First-principles data

formula & space group & case & functional & remark & result & expt. \\
\hline
Cu$_{2}$SrBa$_{3}$O$_{4}$Se$_{2}$ & I4mm & - & DFT-LDA & doubtful: it includes the strain energy of another functional's geometry & heat of formation -2.15 eV/atom & - \\
L12 Rh$_{3}$Nb & - & under biaxial strain of +3% in the (110) plane & GGA-PBEsol & - & cell volume per atom 14.8 Å³ per atom & unstrained Rh3Nb (Pm-3m): volume 14.43 Å³/atom (diffraction) \\
HgCd$_{5}$S$_{4}$Se$_{2}$ & P3m1 & - & r²SCAN & - & cell volume per atom 26.6 Å³ per atom & - \\
AuCa$_{2}$O$_{2}$Cl & R$\bar{3}$m & - & GGA-PBEsol & - & long-wavelength refractive index n$_{∞}$ averaged over polarisation directions 2.057; extraordinary minus ordinary refractive index -0.096 & - \\